First-principles data

crystal; symmetry; system; method; result; expt.
4H-PbI2; P6_3mc; -; optB86b-vdW; "crystal density 6.04 g/cc; formation energy with respect to competing phases -630 meV/atom"; PbI2 (2H, P-3m1): density 6.16 g/cm³
AgTe2Br; P21/c; -; r2SCAN+rVV10; "crystal density 5.95 g/cc; formation energy with respect to competing phases -9 meV/atom; cohesive energy 2.64 eV per atom"; -
Bi2HfTeO7; P1; -; r2SCAN+D3; total magnetic moment per atom 0.00 μB per atom; -
calcium lutetium silver sulfide CaLu2Ag2S5; Cm; -; HSE06 with spin-orbit coupling; theoretical energy gap 2.66 eV; -
Mg2P3O6F7; R32; -; PBE; total magnetic moment per atom 0.00 μB per atom; -
platinum bromide PtBr4; Fdd2; -; HSE06+D3; "theoretical smallest valence-to-conduction band separation at the same k-point 0.88 eV; crystal density 6.71 g/cc"; -
cesium magnesium antimonide CsMg4Sb3; P4/mmm; -; PBE; average volume per atom 32.9 A^3/atom; -
U2O2Te; I4/mmm; -; r²SCAN; average volume per atom 20.5 A^3/atom; -
VOBr2; Imm2; -; r2SCAN+rVV10; average volume per atom 21.1 A^3/atom; -
rubidium yttrium oxide RbYO2; R-3m; -; G0W0 from r2SCAN; offset of the lowest direct bandgap above the fundamental bandgap in one-shot GW before excitonic corrections 0.18 eV; -
TlSrO2Cl; C2/m; -; r²SCAN; total magnetic moment per atom 0.00 μB per atom; -
TiFeCo2Al2; P3m1; -; PBE; heat of formation -0.56 eV per atom; -
BaBiAlS4; P21/c; -; r2SCAN+rVV10; average volume per atom 25.9 A^3/atom; -
EuBi2O4Br; P4/mmm; -; PBE; average volume per atom 18.4 A^3/atom; volume 17.46 Å³/atom (diffraction)
CuCr3O6; R3; element: Cu; PBEsol+U+V (U and V by linear response); maximum local magnetic moment (PBEsol+U+V) 2.50 μ_B; -
indium selenide In2Se3; Cc; gap: G0W0, wavelength: 589, thickness: 500; an independent-particle absorption spectrum (r2SCAN, shifted to G0W0's gap); "theoretical absorption onset relative to the band gap 0.11 eV; n at 589 nm 2.82; birefringence Δn at 589 nm 0.090"; -
magnesium vanadium oxide MgV2O6; C222; -; r2SCAN+U; total magnetic moment per atom 0.00 μB per atom; -
lutetium nickel silicide LuNiSi3; Cmmm; -; r²SCAN; "crystal density 6.76 g/cc; formation energy with respect to competing phases -21 meV/atom; cohesive energy 5.27 eV per atom; density of states at the Fermi level 0.23 per eV per atom"; -
potassium yttrium oxide KYO2; R-3m; -; r²SCAN; "crystal density 4.15 g/cc; formation energy with respect to competing phases -141 meV/atom; cohesive energy 5.68 eV per atom"; -
Pd8PtSe; Cmmm; -; PBE; theoretical energy gap 0.00 eV; -
CuRhSe2; P3m1; -; r²SCAN; "shear modulus G 26 GPa; modulus of elasticity 73 GPa"; -
CsCl-type RbCl; -; -; r2SCAN+U+rVV10; heat of formation -2.23 eV per atom; RbCl (B1, Fm-3m): formation enthalpy -435.4 kJ/mol (298.15 K)
FeGa2O4; P21/m; -; r2SCAN+U; average volume per atom 13.1 A^3/atom; -
sodium manganese arsenide NaMnAs; P4/nmm; -; r²SCAN; "crystal density 4.13 g/cc; formation energy with respect to competing phases -173 meV/atom; cohesive energy 3.07 eV per atom"; density 4.09 g/cm³ (Cu2Sb type, measured density)
InO(OH); Pmn2_1; -; optB86b-vdW; heat of formation -1.50 eV per atom; -
sodium calcium iridium hydride NaCaIrH6; F-43m; -; HSE06; theoretical energy gap 4.82 eV; -
Ba3O(CO4); I4/mcm; -; GW (G0W0 from r2SCAN); theoretical energy gap 5.98 eV; -
Na2Mg2TeO6; C222_1; ion: Na, by: vacancy, directions: 1; a learned potential (on structures that it relaxed and DFT didn't); E_m(V_Na) along the lowest-barrier path (MLIP) 0.07 eV; -
sodium manganese chromium iodide NaMnCrI6; R3; -; r²SCAN; average volume per atom 34.2 A^3/atom; -
silver copper selenide AgCuSe; P4/nmm; -; r²SCAN; total magnetic moment per atom 0.00 μB per atom; -
barium iron oxide BaFe2O4; P2_1; -; r2SCAN linear response, mean field; linear-response MFA antiferromagnetic transition temperature T_N 1533 K; -
MnBO3; Pnma; -; PBE; total magnetic moment per atom 0.80 μB per atom; -